crystal; space group; system; functional; remark; result; experimental value
BaHg₂PAs; P4mm; -; PBEsol; -; N(E) within ~0.2 eV of EF 0.123 states/eV per atom; -
ZrSnSe₄; -; two-dimensional (2D) nanosheet; PBE; -; N(E) within ~0.2 eV of EF 0.222 states/eV per atom; -
CoPtPd₂Si₄; Pm; +1.5% uniaxial deformation along [001]; r²SCAN; -; N(E) within ~0.2 eV of EF 0.251 states/eV per atom; -
SrFeSnBi; I4/mmm; constrained to the SrFePbBi lattice; PBEsol; -; "N(E) within ~0.2 eV of EF 1.103 states/eV per atom; largest atomic spin magnetic moment 2.299 Bohr magnetons"; -
Hf₂CoNi₂Si₄; Imm2; at p = 2.5 GPa; PBE; -; N(E) within ~0.2 eV of EF 0.665 states/eV per atom; -
MnNiTe₂; P3̄m1; -; PBEsol; -; "N(E) within ~0.2 eV of EF 0.590 states/eV per atom; Fermi velocity averaged over the Fermi surface 4.288 10⁵ m/s; spin polarization near the Fermi level 8.36 %; largest atomic spin magnetic moment 3.340 Bohr magnetons"; -
YCoGa₅; P4/mmm; at p = 3 GPa; PBE; -; N(E) within ~0.2 eV of EF 0.278 states/eV per atom; -
Al₂ZnSnO₆; P6̄m2; -; PBEsol; -; N(E) within ~0.2 eV of EF 0.091 states/eV per atom; -
Zr₃C₂; P6₃/mmc; -; vdW-DF-C09; -; N(E) within ~0.2 eV of EF 0.258 states/eV per atom; -
Pt₆GeSi₂; P31m; -; PBE; -; N(E) within ~0.2 eV of EF 0.176 states/eV per atom; -
ordered Ta₀.₆Nb₀.₄N; Amm2; -; optB86b-vdW; -; N(E) within ~0.2 eV of EF 0.057 states/eV per atom; -
Ag₂InSn; P6̄m2; +1.5% uniaxial deformation along [0001]; r²SCAN; -; N(E) within ~0.2 eV of EF 0.375 states/eV per atom; -
MnCo₇; P4/mmm; biaxially strained by +1% in the (001) plane; PBEsol; -; "N(E) within ~0.2 eV of EF 1.276 states/eV per atom; spin polarization near the Fermi level -60.77 %; largest atomic spin magnetic moment 2.823 Bohr magnetons; E_strained − E_unstrained 0.916 meV/atom; mean in-plane normal stress in the tension-positive convention 1.535 GPa"; -
TiWNi2Si4; P2/m; -; PBEsol; -; N(E) within ~0.2 eV of EF 0.465 states/eV per atom; -
PtGe; P2₁3; constrained to the CoGe lattice; LDA; -; N(E) within ~0.2 eV of EF 0.382 states/eV per atom; -
L12 FePt3; Pm-3m; -; PBE; not the ground state; "N(E) within ~0.2 eV of EF 1.097 states/eV per atom; Fermi velocity averaged over the Fermi surface 3.005 10⁵ m/s; spin polarization near the Fermi level -38.62 %; largest atomic spin magnetic moment 3.216 Bohr magnetons"; ordered moment 3.3 μB (for Fe, neutron diffraction)
CaIn₂Si₂; P4mm; biaxially strained by +1% in the (001) plane; PBEsol; doubtful; N(E) within ~0.2 eV of EF 0.166 states/eV per atom; -
TiSSe; -; two-dimensional (2D) nanosheet; r²SCAN; -; N(E) within ~0.2 eV of EF 0.203 states/eV per atom; -
Tl₃Mg; P6₃/mmc; -1.5% uniaxial deformation along [112̄0]; WC; doubtful; N(E) within ~0.2 eV of EF 0.452 states/eV per atom; -
HfTi₂MoN₄; P3m1; at p = 4.5 GPa; SCAN; -; N(E) within ~0.2 eV of EF 0.533 states/eV per atom; -
MnFeSn; P6₃/mmc; -; LDA; -; "N(E) within ~0.2 eV of EF 1.176 states/eV per atom; spin polarization near the Fermi level -23.71 %; largest atomic spin magnetic moment 2.457 Bohr magnetons"; -
PdNiSi₂; P2₁/m; biaxially strained by +0.75% in the (001) plane; LDA; -; N(E) within ~0.2 eV of EF 0.301 states/eV per atom; -
AgCu2Sn; Pmn21; +1% biaxial strain in the (001) plane; PBE+rVV10L; -; N(E) within ~0.2 eV of EF 0.284 states/eV per atom; -
Cu₂AuAg; Pmm2; biaxially strained by +0.5% in the (001) plane; LDA (VWN); doubtful; N(E) within ~0.2 eV of EF 0.287 states/eV per atom; -
ordered Ta₀.₂Nb₀.₈N; Amm2; biaxially strained by +1.6% in the (010) plane; PBEsol; -; "N(E) within ~0.2 eV of EF 0.087 states/eV per atom; E_strained − E_unstrained 12.04 meV/atom; mean in-plane normal stress in the tension-positive convention 11.44 GPa"; -
Pd₃Au; I4/mmm; -; r2SCAN+SOC; -; N(E) within ~0.2 eV of EF 1.272 states/eV per atom; -
PbSi₄CGe₄; R3m; -; r²SCAN; -; N(E) within ~0.2 eV of EF 0.146 states/eV per atom; -
InAs; C2/m; constrained to the InSb lattice; LDA; -; "N(E) within ~0.2 eV of EF 0.688 states/eV per atom; Fermi velocity averaged over the Fermi surface 7.886 10⁵ m/s"; -
Fe3Ni; Pm-3m; on the lattice of Fe3Pd; r²SCAN; -; "N(E) within ~0.2 eV of EF 1.059 states/eV per atom; Fermi velocity averaged over the Fermi surface 2.770 10⁵ m/s; spin polarization near the Fermi level -77.51 %; largest atomic spin magnetic moment 3.016 Bohr magnetons"; -
TeMoS₆; P4/mmm; at p = 4 GPa; LDA; doubtful; N(E) within ~0.2 eV of EF 0.653 states/eV per atom; -
rock-salt ZrN; Fm-3m; -; AM05; -; "N(E) within ~0.2 eV of EF 0.324 states/eV per atom; Fermi velocity averaged over the Fermi surface 10.42 10⁵ m/s"; -
AlInMnNi; P4/mmm; +3% biaxial strain in (001), no Poisson relaxation; WC; -; "N(E) within ~0.2 eV of EF 0.568 states/eV per atom; spin polarization near the Fermi level -5.21 %; largest atomic spin magnetic moment 3.104 Bohr magnetons"; -